| formula | space group | system | functional | remark | result | observed |
|---|---|---|---|---|---|---|
| scheelite-type CaMoO4 | - | +1% biaxial strain parallel to (110) | DFT-r2SCAN | - | cell parameter along the c axis 11.50 angstrom; theoretical density 4.221 g cm⁻³; mean NN distance 1.889 angstrom; distance from molybdenum to the closest atom in its first coordination shell 1.775 angstrom; first-shell Mo bond distance (max.) 1.780 angstrom; lattice strain Δd/d_0 of the (110) planes -0.752 % | unstrained CaMoO4 (I41/a): a = 5.23, c = 11.44 Å; unstrained CaMoO4 (tetragonal 4/m, I41/a): density = 4255 kg/m³ (single crystal) |
| Y4In2O | I4/mmm, no. 139 | - | DFT-r2SCAN | doubtful: the average over energy may be far from the value at the Fermi level itself, and can even change the other way | D(E) averaged from about 0.2 eV below to about 0.2 eV above E_F 0.301 states/eV per atom | - |
| Ga2Al4P3Sb3 | P3m1, no. 156 | - | PET-MAD-S 1.6 (machine-learned potential) | - | lowest zone-center optical phonon frequency (negative if imaginary) 37.55 cm^-1; κ_l,avg (300 K) 16.18 W m-1 K-1; phonon thermal conductivity κ_ph in the plane normal to c at room temperature 18.85 W m-1 K-1; c-axis lattice thermal conductivity at room temperature 10.82 W m-1 K-1; directionally averaged lattice thermal conductivity at room temperature without isotope scattering 16.42 W m-1 K-1 | - |
| TiMo2CN2 | I4mm, no. 107 | - | PET-OMAD-S (machine-learned potential) | without LO-TO splitting | highest-frequency Γ mode without LO–TO splitting 619 cm^-1 | - |
| KRbLaYTe4 | P2/m | +0.8% biaxial strain in the (001) plane | DFT-r2SCAN | - | V/N 39.1 A^3/atom | - |
| In5PAs4 | I-4m2 | - | SOGGA11 | - | V/N 28.4 A^3/atom | - |
| ScYIr4 | F-43m, no. 216 | - | DFT-r2SCAN | - | D(E) averaged from about 0.2 eV below to about 0.2 eV above E_F 0.666 states/eV per atom; ħω_p (directional average) 2.694 eV; directionally averaged resistivity–mean free path product 21.05 10⁻¹⁶ Ω m² | - |
| PdIn4Sb | C2/m | - | DFT-PBEsol | without LO-TO splitting | highest-frequency Γ mode without LO–TO splitting 173 cm^-1 | - |
| SrZnO2 | R-3m | - | DFT-PBEsol | - | hole effective mass m_h* harmonically averaged over directions 1.326 m_0; G_Hill 13.99 GPa; Young's modulus (Voigt–Reuss–Hill average) 39.18 GPa; elastic stiffness c11 84.53 GPa; elastic stiffness c12 35.97 GPa | - |
| BaSiN2 | I-42d, no. 122 | - | PET-OMat-S (machine-learned potential) | - | V/N 14.8 A^3/atom | BaSiN2 (Cmce): volume = 15.09 Å³/atom (150 K, diffraction) |
| CdZnSeTe | P3m1 | - | PET-MAD-S 1.6 (machine-learned potential) | - | V/N 28.7 A^3/atom | - |
| YScAl2N4 | C2/m | +1.2% biaxial strain in the (010) plane | DFT-r2SCAN | - | lowest zone-center optical phonon frequency (negative if imaginary) 171.9 cm^-1; mean clamped-ion dielectric constant 7.165; directionally averaged long-wavelength refractive index 2.677 | - |